DFT results

When full-Heusler Co<sub>2</sub>MnSi is calculated with r2SCAN, the average volume per atom is 11 Å³/atom. Experiment gives Co2MnSi (Fm-3m) a volume of 11.09 Å³/atom (diffraction).
When fergusonite LaNbO<sub>4</sub> in C2/c is calculated with HSE06, the average volume per atom is 14 Å³/atom. Experiment gives LaNbO4 (C2/c) a volume of 13.85 Å³/atom (diffraction).
When tetragonal Co<sub>2</sub>NiRu<sub>2</sub> in I4mm is calculated with r2SCAN (remark: doubtful), the average volume per atom is 12 Å³/atom.
We ran HSE06 on orthorhombic AgAu<sub>4</sub>Sb in Cmmm and found that its average volume per atom is 19 Å³/atom.
When orthorhombic CdLi<sub>2</sub>O<sub>4</sub>Pb in Cmmm is calculated with SevenNet-l3i5 (machine-learned potential), the average volume per atom is 12 Å³/atom.
We ran PBEsol on beta-O<sub>3</sub>W in Pbcn and found that its average volume per atom is 14 Å³/atom. Experimentally, O3W (P21/c) has a volume of 13.24 Å³/atom (diffraction).
We ran PBEsol on monoclinic GeInP in Cm and found that its average volume per atom is 20 Å³/atom.
We ran optB86b-vdW on hexagonal Au<sub>2</sub>Ga<sub>2</sub>In in P6<sub>3</sub>/mmc (+2% axial strain in the [0001] direction) and found that its average volume per atom is 21 Å³/atom.
When monoclinic BiIn<sub>2</sub>Ni<sub>2</sub>Pd<sub>2</sub>Sb in Pm is calculated with PBEsol, the average volume per atom is 19 Å³/atom.
We ran PBEsol on chalcopyrite AgGaS<sub>2</sub> and found that its average volume per atom is 21 Å³/atom. In experiments on AgGaS2 (I-42d), the volume is 21.15 Å³/atom (diffraction).
We ran PBEsol on orthorhombic SSb<sub>4</sub>Sc<sub>5</sub> in Immm and found that its average volume per atom is 23 Å³/atom.
We ran MEAM (force field) on trigonal Co<sub>2</sub>Pt in P-3m1 (biaxial ε<sub>∥</sub> = +2%, (0001) plane) and found that its average volume per atom is 13 Å³/atom.
When triclinic AlAs<sub>2</sub>Ga<sub>3</sub>PSb in P1 is calculated with PET-OMAD-S (machine-learned potential), the average volume per atom is 23 Å³/atom.
When orthorhombic Ag<sub>3</sub>La<sub>2</sub>Pt<sub>3</sub> in Amm2 (biaxial ε<sub>∥</sub> = +2.4%, (001) plane) is calculated with r2SCAN, the average volume per atom is 22 Å³/atom.
We ran PET-OMat-S (machine-learned potential) on monoclinic CoPdSi<sub>2</sub>Zr in C2 and found that its average volume per atom is 15 Å³/atom.
When tetragonal Ba<sub>2</sub>FeNPt in P4/mmm (at 4 gigapascals) is calculated with MACE-MPA-0 (machine-learned potential), the average volume per atom is 22 Å³/atom.
We ran optPBE-vdW on CdSeO4 in Cmcm and found that its average volume per atom is 15 Å³/atom.
When Cu2SnS2Te in Imm2 is calculated with PBEsol, the average volume per atom is 22 Å³/atom.
We ran MACE-MPA-0 (machine-learned potential) on tetragonal Ca<sub>2</sub>MnO<sub>4</sub> in I4/mmm (remark: not the ground state) and found that its average volume per atom is 12 Å³/atom.
When orthorhombic GeTa in Immm is calculated with vdW-DF3-opt1, the average volume per atom is 17 Å³/atom.
When cubic Au<sub>7</sub>Ir in Fm-3m is calculated with SevenNet-l3i5 (machine-learned potential), the average volume per atom is 18 Å³/atom.
We ran TM on Ga2B3N3P2 in I-4m2 (at 9 GPa) and found that its average volume per atom is 10 Å³/atom.
We ran r2SCAN on monoclinic AgAlMgSe<sub>3</sub> in Cm (-3% axial strain in the [010] direction) and found that its average volume per atom is 25 Å³/atom.
We ran MACE-MPA-0 (machine-learned potential) on rhombohedral Co<sub>6</sub>Nb<sub>4</sub>Ta<sub>3</sub> in R-3m (biaxial ε<sub>∥</sub> = -0.75%, (0001) plane) and found that its average volume per atom is 14 Å³/atom.